Formula, Space group, System, Theory, Remark, Result, lab value
In2Al5As4Sb3, R3m, -, PET-OMat-S (machine-learned potential), -, Hill shear modulus 28.24 GPa; isotropic Young's modulus in the Voigt–Reuss–Hill (VRH) scheme 71.70 GPa; elastic constant C11 91.00 GPa; elastic constant C12 31.21 GPa; elastic constant C13 29.43 GPa; elastic constant C33 105.5 GPa, -
InCuIrHf, "F-43m, no. 216", -, PET-OMat-S (machine-learned potential), -, Hill shear modulus 33.65 GPa; isotropic Young's modulus in the Voigt–Reuss–Hill (VRH) scheme 94.23 GPa; elastic constant C11 170.8 GPa; elastic constant C12 151.1 GPa; elastic constant C44 71.45 GPa; νH 0.400, -
TiC, "P-6m2, no. 187", -, MACE-MPA-0 (machine-learned potential), doubtful: the cell is unstable against strain in DFT, Hill shear modulus 36.60 GPa; isotropic Young's modulus in the Voigt–Reuss–Hill (VRH) scheme 104.6 GPa; elastic constant C11 372.6 GPa; elastic constant C12 204.0 GPa; elastic constant C13 165.0 GPa; elastic constant C33 398.2 GPa, "TiC (NaCl type, Fm-3m): Young's modulus 451 GPa (298 K); TiC (face centered cubic, Fm-3m): shear modulus 186 GPa"
LiIrSn2O6, R3, on the lattice of LiIrPb2O6, DFT-r2SCAN, -, Hill shear modulus 63.68 GPa; isotropic Young's modulus in the Voigt–Reuss–Hill (VRH) scheme 151.3 GPa; elastic constant C11 187.8 GPa; elastic constant C12 44.72 GPa; elastic constant C13 38.29 GPa; elastic constant C33 123.9 GPa, -
MoCrSrO6, "Cm, no. 8", -, MACE-MPA-0 (machine-learned potential), -, "Hill shear modulus 14.24 GPa; isotropic Young's modulus in the Voigt–Reuss–Hill (VRH) scheme 37.37 GPa; νH 0.312; speed of sound (longitudinal, polycrystalline) 3.873 km/s; transverse elastic wave velocity in the polycrystal 2.024 km/s; elastic-constant Debye temperature TD 259.1 K", -
HfAu4Zn, C2/m, -, MACE-MPA-0 (machine-learned potential), -, "Hill shear modulus 38.02 GPa; isotropic Young's modulus in the Voigt–Reuss–Hill (VRH) scheme 104.7 GPa; νH 0.377; speed of sound (longitudinal, polycrystalline) 3.479 km/s; transverse elastic wave velocity in the polycrystal 1.546 km/s; elastic-constant Debye temperature TD 198.4 K", -
NbZrSi4C6, "Pmm2, no. 25", -, MACE-MPA-0 (machine-learned potential), -, "Hill shear modulus 40.06 GPa; isotropic Young's modulus in the Voigt–Reuss–Hill (VRH) scheme 112.2 GPa; νH 0.400; speed of sound (longitudinal, polycrystalline) 7.500 km/s; transverse elastic wave velocity in the polycrystal 3.065 km/s; elastic-constant Debye temperature TD 451.7 K", -
BiAs7O12, "P1, no. 1", -, SevenNet-l3i5+D3(BJ) (machine-learned potential), -, Hill shear modulus 13.68 GPa; isotropic Young's modulus in the Voigt–Reuss–Hill (VRH) scheme 31.74 GPa; νH 0.160, -
Ga7N6Sb, R3m, -, SevenNet-0 (machine-learned potential), -, Hill shear modulus 33.86 GPa; isotropic Young's modulus in the Voigt–Reuss–Hill (VRH) scheme 90.51 GPa; elastic constant C11 205.9 GPa; elastic constant C12 90.29 GPa; elastic constant C13 39.68 GPa; elastic constant C33 125.0 GPa, -
PdRh4Sc5, "P4/mmm, no. 123", -, MACE-MPA-0 (machine-learned potential), -, Hill shear modulus 50.07 GPa; isotropic Young's modulus in the Voigt–Reuss–Hill (VRH) scheme 132.8 GPa; elastic constant C11 198.5 GPa; elastic constant C12 92.30 GPa; elastic constant C13 95.30 GPa; elastic constant C33 182.4 GPa, -
Co2NbV3, "P4/mmm, no. 123", -, DFT-r2SCAN, doubtful, Hill shear modulus 55.90 GPa; isotropic Young's modulus in the Voigt–Reuss–Hill (VRH) scheme 152.3 GPa; elastic constant C11 248.1 GPa; elastic constant C12 179.1 GPa; elastic constant C13 150.4 GPa; elastic constant C33 212.5 GPa, -
V2GaC, P63/mmc, -, MACE-MPA-0 (machine-learned potential), -, Hill shear modulus 95.08 GPa; isotropic Young's modulus in the Voigt–Reuss–Hill (VRH) scheme 241.7 GPa; elastic constant C11 325.4 GPa; elastic constant C12 119.9 GPa; elastic constant C13 126.2 GPa; elastic constant C33 214.9 GPa, -
Mg3BeS4, "P-43m, no. 215", -, DFT-PBEsol, -, Hill shear modulus 24.36 GPa; isotropic Young's modulus in the Voigt–Reuss–Hill (VRH) scheme 65.10 GPa; elastic constant C11 86.26 GPa; elastic constant C12 56.25 GPa; elastic constant C44 33.71 GPa, -
ScOF, "R-3m, no. 166", -, DFT-r2SCAN, -, Hill shear modulus 69.26 GPa; isotropic Young's modulus in the Voigt–Reuss–Hill (VRH) scheme 182.4 GPa; elastic constant C11 275.5 GPa; elastic constant C12 118.1 GPa; elastic constant C13 131.2 GPa, -
In6Au2Pd, "C2/c, no. 15", -, PET-OMat-S (machine-learned potential), -, "Hill shear modulus 23.49 GPa; isotropic Young's modulus in the Voigt–Reuss–Hill (VRH) scheme 62.20 GPa; maximum zone-centre phonon frequency ω_max of the modelled cell 154.0 cm^-1; ΔE vs. Immm order 0.060 meV atom⁻¹; νH 0.324; speed of sound (longitudinal, polycrystalline) 3.143 km/s", -
TaNiTe5, Cmcm, -, rVV10, -, Hill shear modulus 15.10 GPa; isotropic Young's modulus in the Voigt–Reuss–Hill (VRH) scheme 39.75 GPa; νH 0.316, -
IrAlF6, R-3, -, DFT-r2SCAN, -, Hill shear modulus 43.70 GPa; isotropic Young's modulus in the Voigt–Reuss–Hill (VRH) scheme 103.7 GPa; elastic constant C11 104.6 GPa; elastic constant C12 0.52 GPa; elastic constant C13 48.33 GPa, -
ReIr8, I4/mmm, -, PET-OMat-S (machine-learned potential), -, Hill shear modulus 208.5 GPa; isotropic Young's modulus in the Voigt–Reuss–Hill (VRH) scheme 517.3 GPa; elastic constant C11 629.5 GPa; elastic constant C12 137.7 GPa; elastic constant C13 227.9 GPa; elastic constant C33 547.8 GPa, -
Ba4CaO5, I4/m, -, MACE-MPA-0 (machine-learned potential), -, Hill shear modulus 37.35 GPa; isotropic Young's modulus in the Voigt–Reuss–Hill (VRH) scheme 94.28 GPa; elastic constant C11 117.5 GPa; elastic constant C12 41.56 GPa; elastic constant C13 38.84 GPa; elastic constant C33 120.5 GPa, -
AgMo, "Pm-3m, no. 221", -, EAM (force field), -, "Hill shear modulus 78.68 GPa; isotropic Young's modulus in the Voigt–Reuss–Hill (VRH) scheme 210.7 GPa; relative total energy (Pmma phase taken as zero) 71.42 meV atom⁻¹; νH 0.339; speed of sound (longitudinal, polycrystalline) 5.602 km/s; transverse elastic wave velocity in the polycrystal 2.764 km/s", -
PdAu3, "I4/mmm, no. 139", at the lattice parameters of Au3Cu, SevenNet-0 (machine-learned potential), -, Hill shear modulus 30.49 GPa; isotropic Young's modulus in the Voigt–Reuss–Hill (VRH) scheme 86.76 GPa; elastic constant C11 212.2 GPa; elastic constant C12 178.2 GPa; elastic constant C13 173.9 GPa; elastic constant C33 208.7 GPa, -
AlInO3, "R3c, no. 161", at the lattice parameters of BiAlO3, DFT-r2SCAN, -, Hill shear modulus 81.54 GPa; isotropic Young's modulus in the Voigt–Reuss–Hill (VRH) scheme 201.4 GPa; elastic constant C11 285.7 GPa; elastic constant C12 100.6 GPa; elastic constant C13 45.28 GPa; elastic constant C33 212.7 GPa, -
PbGeAs2O8, C2/m, -, DFT-r2SCAN, -, "Hill shear modulus 48.00 GPa; isotropic Young's modulus in the Voigt–Reuss–Hill (VRH) scheme 118.9 GPa; νH 0.238; speed of sound (longitudinal, polycrystalline) 4.914 km/s; transverse elastic wave velocity in the polycrystal 2.881 km/s", -
TaSi2, "Cmcm, no. 63", -, PET-MAD-S 1.6 (machine-learned potential), -, "Hill shear modulus 74.93 GPa; isotropic Young's modulus in the Voigt–Reuss–Hill (VRH) scheme 193.5 GPa; νH 0.291; speed of sound (longitudinal, polycrystalline) 5.330 km/s; transverse elastic wave velocity in the polycrystal 2.894 km/s; elastic-constant Debye temperature TD 392.7 K", "TaSi2 (P6222): Poisson's ratio 0.19 (295 K, resonant ultrasound), Debye temperature 465 K (calorimetric, low-temperature specific heat); TaSi2 (P6422): shear modulus 151 GPa (295 K, resonant ultrasound spectroscopy), Young's modulus 359 GPa (295 K, resonant ultrasound spectroscopy)"